DFT results

HSE06 run on Ni4Zn3Al (space group I4/mmm) (remark: without LO-TO splitting) finished: top zone-centre optical mode = 324 cm⁻¹
HSE06 run on chalcopyrite CuInTe2, -3% uniaxial strain parallel to [100] finished: theoretical energy band gap = 1.0 eV; vs experimental value: unstrained CuInTe2 (I-42d): band gap 1.06 eV
HSE06 run on CaZnAl6 (space group P4/mmm, no. 123) finished: incompressibility = 63 GPa
RS-DDH run on Zn2TiO4 (space group Fd-3m), on the lattice of Zn2HfO4 finished: theoretical smallest direct gap = 5.271 eV; vs experimental value: unstrained Zn2TiO4 (cubic inverse spinel, Fd-3m): optical gap 3.44 eV (direct Tauc plot, phase assigned within multiphase powder, diffuse reflectance Tauc plot)